DFT results

We ran r2SCAN on a (110) slab of Ga2AsSb (Pmn21) (8.1 Å thin film) and found that its E_vac − E_CBM is 4.09 eV.
We ran HSE06+D3 on a freestanding sheet of Hf2SSe3 (Pmn21) (2 layers thick) (remark: doubtful) and found that its E_vac − E_CBM is 4.88 eV.
When a (001) slab of Ta2TiO6 (P42/mnm) (17.8 Å thin film) is calculated with r2SCAN+rVV10, the electron work function is 3.48 eV.
When Cu2ZnSnSe3Te (Cm) is calculated with LDA, the D(E) averaged from about 0.4 eV below to about 0.4 eV above EF is 0.188 states/eV per atom.
When Ru2PtCoAl4 (P4/mmm) is calculated with PET-OMat-S (machine-learned potential), the mean atomic volume is 13.4 Å³ per atom.
When GdPd2In (Fm-3m) is calculated with PBEsol, the unit-cell parameter a is 6.730 angstrom. Experimentally, GdPd2In (Fm-3m) has a = 6.756 Å (diffraction).
When MoRh2Co (Pmm2) is calculated with r2SCAN, the D(E) averaged from about 0.4 eV below to about 0.4 eV above EF is 0.784 states/eV per atom, the spin polarization around the Fermi energy is -0.96 % and the highest spin magnetic moment among all atomic sites is 1.422 μ_B.
We ran r2SCAN+D3(BJ) on silicon-site arsenic in ilmenite-type zinc metasilicate (on 1 of 8 sublattice sites) (remark: doubtful: it includes the strain energy of another functional's geometry) and found that its ΔE_sub is 6.70 eV.
We ran LDA+SOC on Sc4InGeC2 (P-6m2) and found that its D(E) averaged from about 0.4 eV below to about 0.4 eV above EF is 0.461 states/eV per atom.
We ran BEEF-vdW on La2AuZn4Al3 (P-4m2) and found that its D(E) averaged from about 0.4 eV below to about 0.4 eV above EF is 0.495 states/eV per atom.
We ran r2SCAN0 on a neutral missing tellurium atom in Mo2S3Te (P-3m1) (36-atom supercell) and found that its calculated largest energy gap near the Fermi level is 1.108 eV and its calculated energy gap between occupied and unoccupied states is 1.108 eV.
When aluminum-site silicon in CuAlI4 (I-4) (on 1 of 5 sublattice sites) is calculated with r2SCAN, the net magnetic moment of the simulation cell (spin only) is 1 μ_B and the highest spin magnetic moment among all atomic sites is 0.233 μ_B.
We ran r2SCAN on a neutral missing arsenic atom (7-fold site) in Ba2Cd2As3 (C2/m) (42-atom cell, chemical potentials of the pure elements) and found that its defect formation energy is 2.79 eV.
When Pb2SnSSe2 (P-3m1) is calculated with MACE-MPA-0 (machine-learned potential), the mean atomic volume is 28.4 Å³ per atom.
When a freestanding sheet of TiMoS4 (Cm) (2 layers thick) is calculated with r2SCAN+D3(BJ), the cleaving energy is 0.46 J m-2.
When neutral hydrogen at an interstitial site in La3Y5S8 (R-3m) (32-atom cell, chemical potentials of the pure elements) is calculated with r2SCAN+rVV10, the defect formation energy is -0.12 eV.